formula & symmetry & theory & remark & result & expt. \\
\hline
O$_{12}$Tl$_3$TmU$_3$ & R$\bar{3}$m & DFT-r2SCAN & - & bulk modulus 133 GPa & - \\
CuNSeTh & P4/nmm & DFT-r2SCAN & - & net magnetic moment 0.00 μB/atom & - \\
PS$_4$SrTl & Pnma & DD-r2SCANH with spin-orbit coupling & - & calculated band gap 3.30 eV & - \\
MgWO$_4$ (magnesium tungstate) & Cmcm & DFT-r2SCAN & - & density 5.70 g/cm³; cohesive energy 6.10 eV/atom & MgWO4 (P2/c): density = 6.89 g/cm³ \\
C$_2$OsU$_2$ & I4/mmm & DFT-r2SCAN & - & largest atomic moment 0.90 μB; magnetisation 0.00 T; size of the spin polarisation at Fermi level 0.0 %; lead of parallel spins over the best other order -18 meV per magnetic atom & - \\
Al$_4$Ga$_2$Mg$_3$ & P$\bar{6}$2m & DFT-r2SCAN & - & formation energy -0.07 eV/atom & - \\
CClF$_3$ (chlorotrifluoromethane) & Cmc2$_1$ & rev-vdW-DF2 & - & formation energy -1.48 eV/atom & - \\
Ta2BCl2 & P-3m1 & r2SCAN+rVV10 & - & formation energy -1.20 eV/atom & - \\
B$_2$Rh$_3$Sc & P$\bar{6}$2m & DFT-r2SCAN & - & highest vibration at Γ, without the longitudinal shift 635 cm⁻¹; lowest optical vibration 38 cm⁻¹; frequency of Sc in step with its own copies 117 cm⁻¹ & - \\
MoSnTi & Cmcm & DFT-r2SCAN & - & density 8.14 g/cm³; cohesive energy 4.55 eV/atom; states at Fermi level 0.409 per eV per atom & - \\
NiP$_3$Si$_2$ & Imm2 & a learned potential, quasi-harmonic to first order, on a structure that the potential relaxed and DFT didn't & - & mean linear thermal expansion at 300 K by a learned potential 2.8 10⁻⁶/K; mean linear thermal expansion from 300 to 1000 K by a learned potential 3.9 10⁻⁶/K; mean Grüneisen parameter at 300 K by a learned potential 0.49; thermal pressure coefficient at 300 K by a learned potential 0.95 MPa/K; thermal expansion along a at 300 K by a learned potential 2.1 10⁻⁶/K; thermal expansion along b at 300 K by a learned potential 1.8 10⁻⁶/K & - \\
Ca$_3$In$_4$Pt$_4$ & I$\bar{4}$3m & DFT-r2SCAN & - & density 8.46 g/cm³; cohesive energy 4.23 eV/atom; states at Fermi level 0.314 per eV per atom & - \\
AgBr$_2$Cs & Cmcm & DFT-r2SCAN & without LO-TO splitting & highest zone-center phonon frequency 149 cm-1 & - \\
Br$_4$MgMn & R$\bar{3}$m & r2SCAN+U+rVV10 & the magnetic order is undecided & largest atomic moment 4.56 μB; magnetisation 0.36 T; lead of parallel spins over the best other order 0.0 meV per magnetic atom & - \\
As$_2$CaGe$_2$S$_2$ & P$\bar{3}$m1 & r2SCAN+rVV10 & - & volume 24.1 Å³/atom & - \\
K$_2$O$_3$Se & P$\bar{3}$ & DFT-r2SCAN & - & static dielectric constant 6.2 & - \\
KScTe$_3$Zn & Cmmm & DFT-r2SCAN & - & volume 32.4 Å³/atom & - \\
Al$_2$CuLi & Cmmm & DFT-r2SCAN & - & density 3.39 g/cm³; energy above competing phases 41 meV/atom; cohesive energy 3.37 eV/atom; states at Fermi level 0.24 per eV per atom & - \\
Ir2BeB2 & I4/mmm & DFT-r2SCAN & - & density 12.67 g/cm³; cohesive energy 6.24 eV/atom; states at Fermi level 0.074 per eV per atom & - \\
IrPS & Pmn2$_1$ & DFT-r2SCAN & - & net magnetic moment 0.00 μB/atom & - \\
AgTe$_2$Y & P$\bar{4}$2$_1$m & HSE06+D3 & - & volume 27.7 Å³/atom & - \\
BiIn$_2$La$_2$ & P6$_3$/mmc & r2SCAN+rVV10 & - & volume 32.9 Å³/atom & - \\
MgSb2O6 & P-31m & DFT-HSE06 & - & calculated band gap 4.23 eV & MgSb2O6 (P42/mnm): optical gap = 4.3 eV (powder, optical) \\
PtSc & Cmcm & DFT-r2SCAN & - & density 11.00 g/cm³; cohesive energy 6.17 eV/atom; states at Fermi level 0.529 per eV per atom & - \\